{"formula": "Fe3CoNi8", "sg": "P2/m", "case": "+2.25% uniaxial strain along [001]", "xc": "PBE", "computed bandgap energy [eV]": 0.00}
{"formula": "Si5C3", "sg": "#6", "xc": "PBEsol", "cell volume per atom [Å3/atom]": 12.6}
{"formula": "InGaAsBi", "sg": "#25", "xc": "PBEsol", "remark": "doubtful: it includes the strain energy of another functional's geometry", "ΔEf [eV/atom]": -0.04}
{"formula": "PtPdSi2", "sg": "Pmn21", "xc": "PET-OMAD-S (machine-learned potential)", "cell volume per atom [Å3/atom]": 14.7}
{"formula": "Al2PAs", "sg": "#156", "case": "under biaxial strain of -4.5% in the (11-20) plane", "xc": "r2SCAN", "hole effective mass (harmonic mean over directions) [mₑ]": 0.419, "strain energy per atom [meV/atom]": 46.24, "mean in-plane stress (negative in compression) [GPa]": -7.439}
{"formula": "ScFe3Mn3Sn6", "sg": "#183", "case": "under biaxial strain of -0.75% in the (0001) plane", "xc": "PBE", "cell volume per atom [Å3/atom]": 17.2}
{"formula": "Ge3Si5", "sg": "Pmm2", "case": "+3% biaxial strain in the (001) plane", "xc": "GFN1-xTB (tight binding)", "lowest ω_opt(Γ) (< 0 if imaginary) [1/cm]": 74.00}
{"formula": "MgHf2O5", "sg": "#63", "case": "-2.4% uniaxial strain parallel to [010]", "xc": "SevenNet-0 (machine-learned potential)", "strain energy per atom [meV/atom]": 4.514, "tension-positive uniaxial stress [GPa]": -4.368}
{"formula": "W2Mo2Te5SSe2", "sg": "#8", "case": "under biaxial strain of +2.4% in the (100) plane", "xc": "optB88-vdW", "hole effective mass (harmonic mean over directions) [mₑ]": 1.044}
{"formula": "ZrO2", "sg": "#137", "case": "under 2 GPa pressure", "xc": "MACE-MPA-0+D3(BJ) (machine-learned potential)", "lowest ω_opt(Γ) (< 0 if imaginary) [1/cm]": 69.01}
{"formula": "Ti2TaMoRu4", "sg": "#123", "xc": "r2SCAN", "density ρ [g/cm^3]": 10.81, "avg. NN distance rNN [Å]": 2.675, "cell parameter a [Å]": 4.346, "c-axis lattice parameter [Å]": 6.319, "average nearest-neighbor distance at the 8-coordinate Mo site [Å]": 2.711}
{"formula": "MgWO4", "sg": "#141", "xc": "MACE-MPA-0 (machine-learned potential)", "cell volume per atom [Å3/atom]": 13.4, "expt.": "MgWO4 (P2/c): volume = 11.00 Å³/atom (diffraction)"}
{"formula": "SnO2", "sg": "#15", "xc": "PBEsol", "lowest ω_opt(Γ) (< 0 if imaginary) [1/cm]": -107.2}
{"formula": "CrCo3Si4", "sg": "#146", "xc": "r2SCAN", "near-Fermi-level density of states (DOS, window half-width ≈ 0.2 eV) [states/eV per atom]": 0.407, "spin polarisation near the Fermi level [%]": -40.42, "largest atomic spin magnetic moment [μ_B]": 1.072}
{"formula": "Zn2AsBr", "sg": "#160", "xc": "PET-OMat-S (machine-learned potential)", "remark": "doubtful: it relaxed to a cell whose proportions differ from the given one's by over 8%", "Hill-averaged shear modulus GH [GPa]": 16.68, "E_Hill [GPa]": 41.70, "C11 [GPa]": 70.92, "C12 [GPa]": 34.30, "C13 [GPa]": 5.28, "C33 [GPa]": 40.19}
{"formula": "Ga5AlN6", "sg": "#8", "case": "under biaxial strain of +1.5% in the (100) plane", "xc": "GFN1-xTB (tight binding)", "cell volume per atom [Å3/atom]": 13.1}